gamma-CaSO4 (P6222): theory against experiment

Volume: calculated: DFT (PBEsol) 14.57 Å³/atom; MACE-MPA-0 (machine-learned potential) 15.32 Å³/atom; DFT-LDA 13.93 Å³/atom; DFT (r2SCAN) 14.75 Å³/atom; DFT (PBE) 15.26 Å³/atom; r2SCAN+rVV10 14.57 Å³/atom | experiment: 14.72 Å³/atom (diffraction); 14.73 Å³/atom (diffraction)
Lattice constant a: calculated: DFT (PBEsol) 6.961 Å | experiment: 6.969 Å (diffraction); 6.99 Å (γ (soluble anhydrite)); 6.97 Å (γ (soluble anhydrite), hexagonal, may retain under 0.05 H2O); 6.969 Å (diffraction)
Formation energy: calculated: DFT-LDA -2.645 eV/atom; DFT (r2SCAN) -2.378 eV/atom; DFT (PBE) -2.18 eV/atom; MACE-MPA-0 (machine-learned potential) -2.377 eV/atom; r2SCAN+rVV10 -2.42 eV/atom; DFT (PBEsol) -2.316 eV/atom | experiment: -340.27 kcal/mol, or -2.4593 eV/atom (formation enthalpy, soluble, α)
Lattice constant c: calculated: DFT (PBEsol) 6.249 Å | experiment: 6.303 Å (γ (soluble anhydrite), neutron powder diffraction); 6.34 Å (γ (soluble anhydrite)); 6.3 Å (diffraction)
Density: calculated: r2SCAN+rVV10 2.59 g/cm³; DFT (r2SCAN) 2.55 g/cm³; DFT (PBE) 2.47 g/cm³; DFT (PBEsol) 2.586 g/cm³ | experiment: 2.58 g/cm³ (α-CaSO4 III (soluble anhydrite)); 2.61 g/cm³ (soluble anhydrite, 298 K); 2.48 g/cm³ (β-CaSO4 III (soluble anhydrite))